First-principles data

PBEsol predicts that CdHgSnSe4 (I-4, no. 82) has an atomic volume of 27.5 Å³/atom. GFN1-xTB (tight binding) gives titania-II (Pbcn, no. 60) (-1.5% biaxial strain in the (100) plane) a hole effective mass (harmonic mean over directions) of 1.023 mₑ, an E_strained − E_unstrained of 4.205 meV atom⁻¹ and an average in-plane normal stress (+ tensile, − compressive) of -4.999 GPa. In experiments on unstrained TiO2 (anatase, I41/amd), the hole mass is 0.8 m_e (298 K). revPBE gives Pb3Ti2ZrO9 (P4/mmm, no. 123) a m_e* of 0.77 mₑ. HSE06 gives a 2D form of titanium(IV) sulfide (on the lattice of SnS2) a theoretical minimum vertical band gap of 1.502 eV. optB86b-vdW predicts that barium metal (Fm-3m, no. 225) has an atomic volume of 58.6 Å³/atom. When Ba (Im-3m) is measured, the volume is 63.44 Å³/atom (300 K, diffraction). PBE+D3(BJ) gives AlB3P4 (Imm2, no. 44) (remark: doubtful) a unit-cell edge length b of 13.48 angstrom. r2SCAN gives MgSnP2 (R3m, no. 160) (remark: doubtful) a formation energy per atom of -0.33 eV atom⁻¹. PET-OMat-S (machine-learned potential) gives nickel orthotellurate (R3, no. 146) an atomic volume of 10.7 Å³/atom. Measurements on it find a volume of 10.34 Å³/atom (diffraction). MACE-MPA-0 (machine-learned potential) gives NbMnCoAl (F-43m, no. 216) a formation energy per atom of -0.35 eV atom⁻¹. WC gives NbSi2C3 (I-4m2, no. 119) (-3% uniaxial strain along [001]) a N(E) within ~0.2 eV of E_F of 0.405 states/eV per atom. rev-vdW-DF2 predicts that WMo3Se6Te2 (P3m1) (-1% uniaxial strain along [1-100]) has a hole effective mass (harmonic mean over directions) of 1.335 mₑ, an E_strained − E_unstrained of 1.146 meV atom⁻¹ and an axial stress under uniaxial loading (tensile positive) of -1.617 GPa. MS2 gives a sheet of FeTe a maximum local spin moment of 1.894 μ_B.